{"compound": "ZrNbTi₂O₈", "space_group": "C222, No. 21", "system": "(010) plane strained biaxially by +2.4%, remaining dimensions unchanged", "method": "LDA", "magnetic moment per atom [μB per atom]": 0.00}
{"compound": "PbZnS2", "space_group": "P-6m2", "method": "MACE-MPA-0 (machine-learned potential)", "remark": "without LO-TO splitting", "highest phonon wavenumber at q = 0 (without LO–TO splitting) [cm^-1]": 255}
{"compound": "InGaZnO₄", "space_group": "R3m, No. 160", "system": "-2% (0001) biaxial strain", "method": "PBEsol", "lattice parameter along the a axis [Å]": 3.251, "c lattice constant [Å]": 26.29, "calculated density [g cm⁻³]": 6.497, "mean nearest-neighbour (NN) spacing [Å]": 1.974, "minimum first-shell distance around Zn [Å]": 1.964, "first-shell Zn bond distance (max.) [Å]": 1.978, "experiment": "InGaZnO4 (amorphous): density 5.9 g/cm³ (film, X-ray reflectivity)"}
{"compound": "InN", "space_group": "P6₃/mmc, No. 194", "method": "TPSS", "energy difference ΔE with respect to the wurtzite phase [meV/atom]": 282.1}
{"compound": "MnCo4Ni3", "space_group": "P-4m2", "system": "-3% biaxial strain in the (100) plane", "method": "PBEsol", "computed E_gap [eV]": 0.00}
{"compound": "Hg₃S₂Se", "space_group": "Imm2, No. 44", "method": "PBEsol", "calculated density [g cm⁻³]": 7.790, "mean nearest-neighbour (NN) spacing [Å]": 2.561, "lattice parameter along the a axis [Å]": 4.212, "cell length b [Å]": 12.65, "c lattice constant [Å]": 5.960, "avg. NN distance at the Hg site (4 neighbors) [Å]": 2.582}
{"compound": "IrCo₂Cu₂Al₁₀", "space_group": "P4mm, No. 99", "method": "PBEsol", "computed E_gap [eV]": 0.00}
{"compound": "SnGeS₄", "space_group": "P3̄m1, No. 164", "method": "vdW-DF-cx", "average volume per atom [Å³ per atom]": 21.0}
{"compound": "Pb3TeO6", "space_group": "Cmcm", "method": "rev-vdW-DF2", "average volume per atom [Å³ per atom]": 20.6}
{"compound": "WPBr", "space_group": "P-6m2", "system": "on the lattice of WPCl", "method": "LDA", "DOS near EF (about ±0.2 eV) [states/eV per atom]": 0.740}
{"compound": "antifluorite Na₂S", "space_group": "Fm3̄m, No. 225", "system": "(001) plane strained biaxially by +1.6%, remaining dimensions unchanged", "method": "LDA", "remark": "without LO-TO splitting", "highest phonon wavenumber at q = 0 (without LO–TO splitting) [cm^-1]": 207}
{"compound": "stannite Cu₂HgSiTe₄", "method": "PET-OMAD-S (machine-learned potential)", "heat of formation [eV per atom]": -0.07}
{"compound": "InAlO₃", "space_group": "R3c, No. 161", "system": "-2% (0001) biaxial strain", "method": "PBE", "lattice parameter along the a axis [Å]": 5.095, "c lattice constant [Å]": 13.71, "calculated density [g cm⁻³]": 6.137, "mean nearest-neighbour (NN) spacing [Å]": 1.930, "minimum first-shell distance around In [Å]": 2.105, "first-shell In bond distance (max.) [Å]": 2.283}
{"compound": "Mo₂SeTe₃", "system": "freestanding sheet, uniaxial strain of +0.5% in the sheet plane, transverse to the shortest primitive vector", "method": "RPBE", "computed E_gap [eV]": 1.25}
{"compound": "PbSnGe₂", "space_group": "P4̄m2, No. 115", "method": "PBE", "DOS near EF (about ±0.2 eV) [states/eV per atom]": 0.120}
{"compound": "Mg₃CdO₄", "space_group": "Pm3̄m, No. 221", "system": "+1% (001) biaxial strain", "method": "PBEsol", "remark": "doubtful", "mh* (harmonic average over directions) [m_0]": 0.607}
{"compound": "Zn₂SSe", "space_group": "P4̄m2, No. 115", "system": "(001) plane strained biaxially by +3%, remaining dimensions unchanged", "method": "Stillinger-Weber (force field)", "strain energy [meV/atom]": 20.26, "mean in-plane stress σ∥ (positive = tensile) [GPa]": 4.811}
{"compound": "MgCrPBr", "space_group": "Pmm2, No. 25", "method": "PBEsol", "average volume per atom [Å³ per atom]": 24.3}
{"compound": "LiZr₄N₄Cl₄", "space_group": "R3̄m, No. 166", "method": "PBE+D3(BJ)", "average volume per atom [Å³ per atom]": 16.5}
{"compound": "AlN", "space_group": "P6₃/mmc, No. 194", "system": "starting prototype: NiAs", "method": "PET-OMat-S (machine-learned potential)", "average volume per atom [Å³ per atom]": 8.6, "experiment": "AlN (P63mc): volume 10.43 Å³/atom (diffraction)"}
{"compound": "Ga4SeS3", "space_group": "P-3m1", "system": "P-3m1 order with 17% unlike pairs", "method": "PET-OMat-S+D3(BJ) (machine-learned potential)", "polycrystalline shear modulus in the Voigt-Reuss-Hill approximation [GPa]": 23.18, "modulus of elasticity (Hill average) [GPa]": 56.92, "largest normal-mode wavenumber at the simulation cell's Brillouin-zone center [cm^-1]": 348.2, "energy difference ΔE with respect to the P3m1 ordered configuration [meV/atom]": 0.068}
{"compound": "Y₃ScO₆", "space_group": "P3m1, No. 156", "method": "r²SCAN", "average volume per atom [Å³ per atom]": 12.9}
{"compound": "CaPbHf2O6", "space_group": "Amm2", "method": "PBEsol", "mh* (harmonic average over directions) [m_0]": 0.607, "structural energy difference relative to the P4/mmm form [meV/atom]": -54.88}
{"compound": "CdS", "space_group": "P63/mmc", "method": "r²SCAN", "energy difference ΔE with respect to the wurtzite phase [meV/atom]": 132.6}